Computed values

When HfMn₄Al₈ (space group I4/mmm) is calculated with PBE, the formation energy from the elements is -0.33 eV atom⁻¹.
When Fe₇Co₆Ni (space group P2/m) (biaxially strained by +1% in the (001) plane) is calculated with r2SCAN, the electronic DOS in a window of about ±0.4 eV centered on the Fermi energy is 0.518 states/eV per atom, the DOS spin polarization near EF is -48.34 % and the largest on-site spin moment is 3.118 μ_B.
When In3GaN3Sb (space group Pmm2) is calculated with PBEsol, the cell volume per atom is 17.5 Å³/atom.
When cesium magnesium chloride (space group R3̄m) is calculated with MACE-MPA-0 (machine-learned potential) (remark: without LO-TO splitting), the ω_max(Γ) is 322 cm-1.
When B2 cobalt aluminide is calculated with PBE, the electronic DOS in a window of about ±0.2 eV centered on the Fermi energy is 0.441 states/eV per atom, the average band velocity magnitude at EF is 3.082 10⁵ m/s, the G_Hill is 110.8 GPa, the Young's modulus E in the Hill approximation is 275.6 GPa, the C11 is 280.4 GPa and the C12 is 128.3 GPa. In the lab, it shows a Young's modulus of 294 GPa (B2).
We ran LDA on 3C-SiC (space group F-43m) (+3% shear strain between [001] and [110]) and found that its calculated VBM–CBM gap is 1.12 eV. Experimentally, unstrained SiC (cubic, F-43m) has a band gap of 2.39 eV (300 K).
When ZrPd₂NiGe₄ (space group Pm) is calculated with r2SCAN (remark: doubtful: it relaxed to a cell whose proportions differ from the given one's by over 8%), the electronic DOS in a window of about ±0.2 eV centered on the Fermi energy is 0.444 states/eV per atom.
We ran PBEsol on PdCrO₂ (space group C2/m) and found that its calculated VBM–CBM gap is 0.00 eV. Experimentally, PdCrO2 (R-3m) has a band gap of 0 eV (a metal, no gap).
When chalcopyrite magnesium silicon nitride (space group I4̄2d) (biaxially strained by -2.4% in the (001) plane) is calculated with r2SCAN+D4, the cell volume per atom is 10.3 Å³/atom.
When Sn5ZnO6 (space group Pmm2) (+1% uniaxial strain along [010]) is calculated with PBE+D3, the calculated VBM–CBM gap is 0.21 eV.
When La₂NiSiS₆ (space group P4/mmm) is calculated with LDA, the electronic DOS in a window of about ±0.2 eV centered on the Fermi energy is 0.325 states/eV per atom.
When BaPbHf₂O₆ (space group P4/mmm) (+2.25% [110]/[001] shear strain) is calculated with PBEsol, the energy relative to the unstrained structure is 1.775 meV atom⁻¹ and the shear stress is 1.798 GPa.
We ran LDA on NbMn₂Al (space group Fm3̄m) (biaxially strained by -0.5% in the (001) plane) and found that its electronic DOS in a window of about ±0.2 eV centered on the Fermi energy is 0.851 states/eV per atom, its average band velocity magnitude at EF is 2.253 10⁵ m/s, its DOS spin polarization near EF is -82.09 % and its largest on-site spin moment is 1.086 μ_B.
When NaHgP (space group P63mc) is calculated with BLYP, the formation energy from the elements is -0.36 eV atom⁻¹.
We ran WC on a sheet of VSnSe4 (+1% uniaxial strain in its plane, at right angles to a shortest lattice vector) (remark: doubtful) and found that its DOS spin polarization near EF is 54.21 % and its largest on-site spin moment is 1.072 μ_B.
When ordered Hf₀.₅Zr₀.₅O₂ (space group P4̄m2) (biaxially strained by -1.2% in the (100) plane) is calculated with HSE06@PBE, the calculated VBM–CBM gap is 6.23 eV.